lithium aluminum selenide (No. 122), Ge atom occupying an Al lattice site, 10% Ge doping by RS-DDH => calculated widest gap near the Fermi level 1.808 eV, calculated gap between filled and empty levels 1.195 eV, net spin moment of the cell 1 μB, largest spin moment on one atom 0.165 μB; vs measured: undoped LiAlSe2 (Pna21): band gap = 3.6 eV (powder, optical band gap)
LiVF6 (C2/m) by PBEsol+U+SOC => calculated widest gap near the Fermi level 3.445 eV, calculated gap between filled and empty levels 3.445 eV
Pb₄S₃Se (No. 47) by DD-r2SCANH => calculated widest gap near the Fermi level 0.804 eV, calculated gap between filled and empty levels 0.804 eV
In2GaAl3As6 (P1), Tl substituting for Ga, 1 in 4 by MN12-SX => calculated widest gap near the Fermi level 1.291 eV, calculated gap between filled and empty levels 1.291 eV
aluminum monoxycarbide (No. 115), neutral C vacancy, calculated in a cell of 32 atoms by HSE06 => calculated widest gap near the Fermi level 0.682 eV, calculated gap between filled and empty levels 0.386 eV
In7GaP4As4 (R3m), neutral P vacancy (site 1 of 4), 48-atom cell by HISS => calculated widest gap near the Fermi level 0.371 eV, calculated gap between filled and empty levels 0.000 eV, largest spin moment on one atom 0.100 μB
Pb₃Zr₂TiO₉ (No. 156) by SCAN0 => calculated widest gap near the Fermi level 5.012 eV, calculated gap between filled and empty levels 5.012 eV
LiAgPb₂Cl₆ (No. 146), neutral antisite Ag on the Pb sublattice (site 1 of 2), calculated in a cell of 40 atoms by HSE06 (remark: doubtful: the run may have ended in a false, metastable or unconverged electronic or spin state) => calculated widest gap near the Fermi level 4.249 eV, calculated gap between filled and empty levels 0.000 eV